Computed values

diamond cubic Si (space group Fd-3m), (001) face, H-passivated thin film, t = 5.4 Å
functional: AM05
calculated Eg (direct): 1.943 eV
experiment: bulk Si (diamond, Fd-3m): smallest direct gap 3.4 eV (approximate)

scheelite-type LuVO4 (space group I41/a), (001) surface, 11.0 Å film
functional: vdW-DF2
calculated Eg (direct): 2.530 eV
experiment: bulk LuVO4 (I41/amd): band gap 3.79 eV (normal-incidence reflectance maximum)

LaAgZnAs2 (space group P3m1), (11-20) surface, 6.4 Å film
functional: HSE06@PBE
calculated Eg (direct): 1.068 eV

YKF4 (space group R-3m), (11-20) face, 8.1 Å slab
functional: PBEsol
calculated Eg (direct): 6.521 eV

BP (space group P63/mmc), two-dimensional (2D) nanosheet, 1 monolayer
functional: LDA
calculated Eg (direct): 0.828 eV
experiment: BP (F-43m): smallest direct gap 4.25 eV (film, photo- and electroreflectance)

P2-CoNaO2
functional: vdW-DF-cx
calculated Eg (direct): 0.758 eV

PbCO3, (010) film, about 8 Å thick
functional: PBEsol
calculated Eg (direct): 3.543 eV

1T-HfSe2, two-dimensional (2D) nanosheet, 4-layer
functional: LDA+SOC
calculated Eg (direct): 1.025 eV
experiment: bulk HfSe2 (1T, P-3m1): smallest direct gap 2.02 eV (reflectivity)